First-principles data

Compound; Space group; Case; Theory; Theoretical E_g [eV]; expt.
(110)-oriented cubic RhNiCuZn surface; No. 216; 8.2 Å film; DFT (LDA); 0.00; -
(112̄0)-oriented rhombohedral ordered In₀.₅Al₀.₅Se surface; No. 160; 7.4 Å film; DFT-PBEsol; 0.73; -
(112̄0)-oriented rhombohedral LaYAsSb surface; No. 160; 8.6 Å film; r2SCAN+SOC; 0.16; -
(100)-oriented tetragonal Ta₄Mo surface; No. 87; 10.9 Å film; DFT-HSE06; 0.00; -
(110)-oriented cubic Rb₂NaRhF₆ surface; No. 225; 6.0 Å film; HISS; 5.59; -
(010)-oriented orthorhombic V₃WRu₂ surface; No. 65; 19.1 Å film; DFT-HSE06; 0.00; -
double perovskite Ba₂ScTaO₆; No. 225; -; QSGW; 5.88; band gap = 4.66 eV (powder, diffuse reflectance)
monoclinic Al₂O₃ (aluminium oxide); No. 15; -; DFT-HSE06; 6.54; Al2O3 (α, R-3c): band gap = 8.8 eV (direct)
(110)-oriented tetragonal ordered Hf₀.₅Ti₀.₅Ag surface; No. 99; 4.7 Å film; r2SCAN+SOC; 0.00; -
(100)-oriented tetragonal Cs₂CaI₄ surface; No. 139; 9.1 Å film; DFT-HSE06; 4.34; -
chalcopyrite GaAlAs2; I-42d; (110) surface, 6.0 Å film; DFT-HSE06; 0.90; -
trigonal HfZrMoS₆; No. 149; -; SCAN+rVV10; 0.00; -
(110)-oriented orthorhombic CaAuZn₃ surface; No. 63; 20.5 Å film; DFT-HSE06; 0.00; -
SrScAgSSe2; Cmcm; -; DFT-HSE06; 1.94; -
(010)-oriented orthorhombic Sr₂PdO₄ surface; No. 55; 9.8 Å film; DFT-HSE06; 2.31; -
Gd2BiO2; I4/mmm; -; DFT-HSE06; 0.00; -
Ba2SrAl2SnO9; P-3m1; -; DFT-r2SCAN; 0.00; -
(001)-oriented monoclinic Y₂NiF₈ surface; No. 12; 8.6 Å film; DFT-PBEsol; 1.37; -
(010)-oriented monoclinic In₂AlF₆ surface; No. 12; 14.5 Å film; SG4; 0.00; -
orthorhombic MgAlGaO₄; No. 74; -; DFT (LDA); 3.96; -
Ti5In2Bi; I4/mmm; (100) surface, 6.3 Å film; DFT-PBEsol; 0.00; -
(110)-oriented tetragonal Sr₂Ca₂Mg surface; No. 139; 14.7 Å film; DFT-r2SCAN; 0.00; -
triclinic Al₃GaPAs₂Sb; No. 1; -; PBE0; 2.31; -
monoclinic Sn₄SeSTe₂; No. 6; -; DFT-PBEsol; 0.31; -
trigonal AlIn₅Sb₆; No. 157; -; PBEsol0; 1.45; -
rhombohedral TaBSe; No. 166; -; HSE06+D3(BJ); 0.00; -
Zr₃O; -; film with its surfaces parallel to the (112̄0) planes, about 11 Å thick, with Ti for the outermost Zr; DFT-HSE06; 0.00; -
(010)-oriented orthorhombic ordered Zr₀.₆Ti₀.₄N surface; No. 71; 8.9 Å film; DFT-HSE06; 0.00; -
RuAl2; Fddd; (010) surface, 6.0 Å film; HSE03; 0.00; bulk RuAl2 (Fddd): band gap = 0.3 eV (polycrystal, 95% dense, Arrhenius fit of resistivity above 500 K)
rhombohedral In₂Te₃ (indium sesquitelluride); No. 167; (101̄1) surface plane, 9.2 Å film; DFT-PBEsol; 0.52; bulk In2Te3 (F-43m): band gap = 1.0 eV (298 K)
(112̄0)-oriented trigonal Sr₆Rh₂Ag surface; No. 162; 7.4 Å film; DFT-HSE06; 0.00; -
RuIrCu; -; film with its surfaces parallel to the (101) planes, about 10 Å thick; HISS; 0.00; -